Simulation summary

According to RPBE, the (10-10) surface of CsCdBr3 [P63/mmc] (13.2 Å film) (remark: doubtful: it includes the strain energy of another functional's geometry) has a γ_surf of 0.07 J/m2.
According to PBE+D4, Ag3AuMg4 [Im-3m] has an E_f of -0.26 eV/atom.
According to rVV10, the neutral Si vacancy (site 2 of 2) in ordered Sn0.25Si0.75O2 [C2/m] (48-atom cell) (remark: doubtful: the moment doesn't fit the electron count, so bands are partly filled on this k-mesh) has a total spin magnetic moment of the cell of 3.889 Bohr magnetons and a maximum atom-resolved spin moment of 0.499 Bohr magnetons.
According to HSE06@PBE, a neutral Sb antisite on the Al site in ordered In0.5Al0.5Sb [P-4m2] (32-atom cell) has a calculated widest band gap in the vicinity of the Fermi level of 0.426 eV and a calculated gap between the highest occupied and lowest unoccupied levels of 0.426 eV.
According to PET-OMat-S (machine-learned potential), the neutral Se vacancy in Mo3S6Se2Ta [Imm2] (24-atom cell, from the pure elements) (remark: doubtful: it includes the strain energy of another functional's geometry) has a formation energy E_f of 2.58 eV.
According to GGA-PBE, a neutral Li interstitial defect in Ge7Pb [Pmm2] (32-atom cell) has an average DOS within approximately ±0.4 eV of the Fermi level of 0.145 states/eV per atom.
At the GGA-PBE level, the (11-20) surface of CuPt-ordered InGaAs2 [R3m] (6.3 Å film) shows a valence band maximum below the vacuum level of 4.97 eV.
At the PBE+D3(BJ) level, SSnTe [P3m1] shows a unit-cell edge length a of 3.865 Å and a unit-cell parameter c of 12.28 Å.
According to PBE+D3(BJ), a Bi substitutional on Pb (site 1 of 3) in C5GePb3Si3 [P3m1] (1 in 9) (remark: doubtful) has a total spin magnetic moment of the cell of 0.001 Bohr magnetons and a maximum atom-resolved spin moment of 0.000 Bohr magnetons.
At the PBE+D3(BJ) level, MoNbSe4 [Pmma] shows an E_f of -0.76 eV/atom.
According to PBE+D3(BJ), Sn substituting for Al in LiAlS2 [P3m1] (1 in 9) (remark: doubtful: the moment doesn't fit the electron count, so bands are partly filled on this k-mesh) has a total spin magnetic moment of the cell of 0.750 Bohr magnetons and a maximum atom-resolved spin moment of 0.243 Bohr magnetons.
According to GGA-PBEsol, ordered Ga0.5In1.5O3 [R3] has an E_f of -1.72 eV/atom.
At the SCAN level, a Bi substitutional on Si (next to 4 Mo, 2 Si and 4 W) in Mo3Si3W2 [Ibam] (16.7% Bi) shows an average DOS within approximately ±0.4 eV of the Fermi level of 0.606 states/eV per atom.
According to optB88-vdW, a free-standing 2D crystal of ordered In0.5Ga0.5S [P6_3mc] (1 layer) (remark: doubtful) has a CBM depth below vacuum of 4.51 eV.
When Ge2Mo (Pnma) is measured, the volume is 15.65 Å³/atom (diffraction). According to GGA-PBE, β-Ge2Mo [I4/mmm] has an atomic volume of 15.4 Å³/atom.
According to rev-vdW-DF2, As substituting for S (site 1 of 4) in WSSe [P3m1] (1 in 16) has a calculated gap between the highest occupied and lowest unoccupied levels of 0.000 eV.
According to AM05, InPb4Te5 [I4/mmm] has an average DOS within approximately ±0.2 eV of the Fermi level of 0.157 states/eV per atom.
According to PET-OMAD-S (machine-learned potential), the (10-10) surface of Pt2Si [P-62m] (22.5 Å film) has a γ_surf of 1.74 J/m2.
At the WC level, the (001) surface of TiAu2 [I4/mmm] (4.2 Å film) shows a magnetic moment of 0.15 μ_B/atom.
At the GGA-PBE level, PtS8SnZr2 [C2/m] shows a compression modulus of 36 GPa.
According to GGA-PBE, Cd8Zn3HgS2Se10 [P1] has an E_f of -0.61 eV/atom.
According to PBE+D3(BJ), a sheet of CdCl2 [R-3m] (4 layers) has an energy of cleavage of 0.20 J/m2.
According to GGA-PBEsol, the (100) surface of NiSn [Pnma] (8.8 Å film) (remark: doubtful) has an average DOS within approximately ±0.2 eV of the Fermi level of 0.652 states/eV per atom.
At the r²SCAN level, Cr3Si [Pm-3n] shows an average DOS within approximately ±0.4 eV of the Fermi level of 0.672 states/eV per atom.